{"compound": "monoclinic AlIn4As3Sb2", "space_group": "Cm", "method": "PBE+D3(BJ)", "calculated energy gap [eV]": 0.00}
{"compound": "Si2GeN4", "space_group": "P21/m", "system": "S substituting for N (site 4 of 4), 1 in 16", "method": "revPBE+D3", "remark": "doubtful: it includes the strain energy of another functional's geometry", "substitution energy [eV]": 4.00}
{"compound": "rhombohedral PdNiSi4(11-20) slab", "space_group": "R-3m", "system": "7.9 Å film", "method": "rev-vdW-DF2", "remark": "doubtful: it includes the strain energy of another functional's geometry", "surface energy σ [J/m^2]": 1.04}
{"compound": "Ta2O5", "space_group": "Cmmm", "system": "(010) surface, 19.5 Å film", "method": "revPBE", "calculated direct band gap [eV]": 2.046, "observed": "bulk Ta2O5 (Amm2): band gap 4.0 eV (powder, diffuse reflectance)"}